Simulation summary

[LDA] Mn4PdPtNi4 (space group P4/m): volume = 11.9 Å³ per atom
[PBEsol] intermetallic BaRh3Cd2 (space group P6/mmm): elastic constant C33 = 232.0 GPa, elastic constant C44 = 51.38 GPa, Poisson's ratio (Hill average) = 0.312, longitudinal speed of sound in a polycrystal = 4.304 km/s, transverse speed of sound in a polycrystal = 2.248 km/s, elastic Debye temperature = 276.4 K
[HSE06] iron cobalt silicide (FeCo3Si2) (space group C2/m), C2/m ordered phase, 47% dissimilar pairs: density of states within about 0.4 eV of the Fermi level = 0.122 states/eV per atom, spin polarisation near the Fermi level = 56.42 %, largest spin moment on one atom = 3.314 μB
[PET-OMat-S (machine-learned potential)] Sr2ZnGeN (space group P21/m) (remark: without LO-TO splitting): highest zone-center phonon frequency = 546 cm⁻¹
[PET-OMat-S (machine-learned potential)] intermetallic YRu2Cu3 (space group P6/mmm): formation energy = 0.01 eV per atom
[AFQMC] carbon disulfide (CS2) (space group C2/c): cohesive energy = 4.198 eV/atom
[PBEsol] potassium sodium iodide (KNa4I5) (space group Immm): hole mass (harmonic mean over directions) = 0.806 m_e, shear modulus (Hill average) = 8.22 GPa, Young's modulus (Hill average) = 21.00 GPa, Poisson's ratio (Hill average) = 0.277, longitudinal speed of sound in a polycrystal = 2.706 km/s
[r²SCAN] rocksaline WMgN2, +2% biaxial strain in (0001), no Poisson relaxation: hole mass (harmonic mean over directions) = 0.366 m_e, energy relative to the unstrained cell = 18.14 meV/atom, mean in-plane stress, positive in tension = 14.59 GPa
[PBEsol] Zr4Te3Se5 (space group Pm): density of states within about 0.4 eV of the Fermi level = 0.244 states/eV per atom
[rSCAN] strontium nickel phosphide (SrNi2P2) (space group I4/mmm), (110) in-plane biaxial strain of +2.4%: density of states within about 0.2 eV of the Fermi level = 0.615 states/eV per atom
[r²SCAN] Y6CoBiSb (space group P-6) (remark: doubtful: the average over energy may be far from the value at the Fermi level itself, and can even change the other way): density of states within about 0.2 eV of the Fermi level = 1.212 states/eV per atom
[r²SCAN] Heusler AlFe2V, (001) in-plane biaxial strain of -1%: energy relative to the unstrained cell = 3.788 meV/atom, mean in-plane stress, positive in tension = -5.347 GPa
[rSCAN] intermetallic Co5Pt4 (space group I4/mmm): density of states within about 0.2 eV of the Fermi level = 0.828 states/eV per atom, spin polarisation near the Fermi level = -69.93 %, largest spin moment on one atom = 2.097 μB
[HSE06] silicon (Si) (space group Ia-3): volume = 18.2 Å³ per atom [experimental value: volume 18.26 Å³/atom (diffraction)]
[PBEsol] chalcopyrite copper aluminum diselenide, under uniaxial strain of -0.5% in the [001] direction: mean electron effective mass = 0.11 electron masses
[PBEsol] Mn4FeNi3 (space group Pmmm), -1% uniaxial strain along [010]: lattice constant a = 2.937 Å, lattice constant b = 3.946 Å, lattice constant c = 7.944 Å, density = 8.146 g/cm³, mean distance to the nearest neighbour = 2.451 Å, shortest distance from Ni to its first shell of neighbours = 2.460 Å
[HSE06] intermetallic CoRh6Ni (space group I4/mmm), using the CoRh6Pt cell parameters: theoretical band gap = 0.00 eV
[MS2] LiO (space group F-43m): density of states within about 0.2 eV of the Fermi level = 1.921 states/eV per atom, mean Fermi velocity = 1.622 10⁵ m/s, energy relative to the P63/mmc structure = 876.8 meV/atom
[MACE-MPA-0 (machine-learned potential)] MnAlB (space group Cmmm): formation energy = -0.44 eV per atom
[PBEsol] silver titanium telluride (Ag4TiTe4) (space group I-42m): volume = 28.0 Å³ per atom
[PBEsol] Ba2ZrS2Te2 (space group I4/mmm), -3% uniaxial strain along [001]: volume = 29.7 Å³ per atom
[mBEEF] intermetallic Nb3W2Mo3 (space group Immm): density of states within about 0.2 eV of the Fermi level = 0.449 states/eV per atom
[rev-vdW-DF2] AsCu3 (space group Pm-3m): density of states within about 0.2 eV of the Fermi level = 0.296 states/eV per atom
[PET-MAD-S 1.6+D3(BJ) (machine-learned potential)] UBi2O6 (space group P-3m1), +1% biaxial strain in the (0001) plane: energy relative to the unstrained cell = 2.319 meV/atom, mean in-plane stress, positive in tension = 2.658 GPa
[r²SCAN+rVV10] hafnium tin vanadium sulfide (HfSnVS6) (space group P312): net magnetic moment = 0.11 μB per atom
[rev-vdW-DF2] Pt2VS2Se4 (space group P-3m1), treated as non-magnetic: density of states within about 0.4 eV of the Fermi level = 0.639 states/eV per atom, energy relative to the ferromagnetic start = 262.1 meV per V atom
[PBEsol+DMFT] iron cobalt aluminum carbide (Fe2CoAlC) (space group P4/mmm): largest lasting moment of a d shell in the paramagnet = 0.639 μB, largest instantaneous moment of a d shell = 1.817 μB, mass enhancement of the quasiparticles = 1.882
[rev-vdW-DF2] BF2 (space group P42/mnm) (remark: doubtful: two programs disagree under rev-vdW-DF2): volume = 12.2 Å³ per atom [experimental value: BF2 (P21/c): volume 14.07 Å³/atom (diffraction)]
[r²SCAN] molybdenum aluminum carbide (Mo6Al2C) (space group I4/mmm): density of states within about 0.2 eV of the Fermi level = 0.760 states/eV per atom
[PBEsol] mercury zinc telluride (HgZn3Te4) (space group I-42m) (remark: doubtful): mean electronic relative permittivity = 11.14, long-wavelength refractive index (mean over directions) = 3.338
[optB88-vdW] intermetallic CaPt2GaPb (space group P4/nmm), (001) in-plane biaxial strain of -0.8%: density of states within about 0.2 eV of the Fermi level = 0.495 states/eV per atom
[MACE-MPA-0+D3(BJ) (machine-learned potential)] intermetallic Li2MgCdBi2 (space group P-4m2): shear modulus (Hill average) = 9.20 GPa, Young's modulus (Hill average) = 25.34 GPa, elastic constant C11 = 47.85 GPa, elastic constant C12 = 27.55 GPa, elastic constant C13 = 28.58 GPa, elastic constant C33 = 44.85 GPa